DFT results

VSb₃Se₈ (R3̄m, No. 166), 2D form, 1 layer by DFT-LDA → net magnetic moment μ 0.08 μ_B/atom
Fe₃Pt₄Ni₂ (C2/m, No. 12) by HSE12s → net magnetic moment μ 1.52 μ_B/atom
Nb₁₀FeCo (I4/mmm, No. 139) by DFT (PBEsol) → net magnetic moment μ 0.03 μ_B/atom
EuH2 (Pnma) by r2SCAN meta-GGA → net magnetic moment μ 2.33 μ_B/atom
Ca2CuFeO3S, (100) film, about 8 Å thick, with Al for the outermost Fe by HSE12s → net magnetic moment μ 0.31 μ_B/atom
NaSmTe₂ (R3̄m, No. 166), (112̄0) facet, 4.5 Å film by r2SCAN meta-GGA → net magnetic moment μ 1.25 μ_B/atom
HfFeRhAl, (110) film, about 9 Å thick by MS-B86bl → net magnetic moment μ 0.23 μ_B/atom
Fe₃Pt₂Pd, (101)-cut slab, about 10 Å thick ({301} on the underlying tetragonal axes), with Ag for the outermost Pt by HSE06 hybrid DFT → net magnetic moment μ 1.78 μ_B/atom
CeAgAs₂ (P4/nmm, No. 129), (100) facet, 4.0 Å film by r2SCAN meta-GGA → net magnetic moment μ 0.16 μ_B/atom
Ni₅Cu₄ (I4/mmm, No. 139), (001) facet, 7.0 Å film by DFT (PBEsol) (remark: doubtful) → net magnetic moment μ 0.28 μ_B/atom
MgMnIn₄Se₇S (Cm, No. 8) by r2SCAN meta-GGA → net magnetic moment μ 0.36 μ_B/atom
RhNi (I41/amd), (100) surface, 5.4 Å film by DFT-LDA (remark: doubtful) → net magnetic moment μ 0.24 μ_B/atom
Co₄PdNi (P3m1, No. 156), (112̄0) facet, 5.1 Å film by DFT (PBEsol) → net magnetic moment μ 1.35 μ_B/atom
rocksalt plutonium monoantimonide by PBEsol+SOC → net magnetic moment μ 2.33 μ_B/atom; vs experiment: saturation moment per atom 0.34 μB (single crystal, 5 K, SQUID magnetization)
Mn₃Ge (Pm3̄m, No. 221), (311) facet, 4.3 Å film by optPBE-vdW (remark: doubtful) → net magnetic moment μ 1.14 μ_B/atom
NpAs2 (P4/nmm), (100) surface, 3.9 Å film by DFT (PBEsol) → net magnetic moment μ 0.99 μ_B/atom
K₂NaCrH₆ (Fm3̄m, No. 225) by GAM → net magnetic moment μ 0.30 μ_B/atom
Co₃In₂O₈ (C2/m, No. 12), (110) facet, 9.9 Å film by HSE06 hybrid DFT → net magnetic moment μ 0.23 μ_B/atom
Heusler GdPd₂In, (110) facet, 7.1 Å film by DFT (PBEsol) → net magnetic moment μ 1.79 μ_B/atom
MnSnSe₄ (P2/m, No. 10), 2D form, 3 layers by TASK → net magnetic moment μ 0.50 μ_B/atom
Ba₂MnCrP₄O₁₄ (P1, No. 1) by HSE06 hybrid DFT → net magnetic moment μ 0.41 μ_B/atom
MnCo4Ge6 (I-42m) by r2SCAN meta-GGA → net magnetic moment μ 0.45 μ_B/atom
MnAu₈Cu₂, (110)-cut slab, about 8 Å thick (on the ordered crystal's own axes), with Pd for the outermost Au by WC → net magnetic moment μ 0.41 μ_B/atom
Ag₂Cu₂TeO₆, (010)-cut slab, about 9 Å thick (on the ordered crystal's own axes) by DFT (PBEsol) (remark: not the ground state; doubtful) → net magnetic moment μ 0.18 μ_B/atom
TiNb₂Mn₃ (P4/mmm, No. 123), (110) facet, 8.5 Å film by AM05 → net magnetic moment μ 0.37 μ_B/atom
PuIr₂Si₂ (P4/nmm, No. 129) by rVV10 (remark: not the ground state) → net magnetic moment μ 1.00 μ_B/atom
H₄MnSOCl₂ (C2, No. 5) by SCAN → net magnetic moment μ 0.56 μ_B/atom
V₂WSi₆ (C222, No. 21), (001) facet, 12.7 Å film by HISS → net magnetic moment μ 0.44 μ_B/atom
NiC₄N₂H₈O₄ (C2/m, No. 12) by HSEsol → net magnetic moment μ 0.11 μ_B/atom
Mn2Pt6Ni (Fmmm), (001) surface, 11.6 Å film by HSE06 hybrid DFT (remark: not the ground state) → net magnetic moment μ 1.24 μ_B/atom
CrZn₄ (I4/m, No. 87), (110) facet, 8.4 Å film by HSE12s → net magnetic moment μ 0.77 μ_B/atom
Pd₄CoCu₃O₈ (R3̄m, No. 166) by DFT (PBEsol) → net magnetic moment μ 0.06 μ_B/atom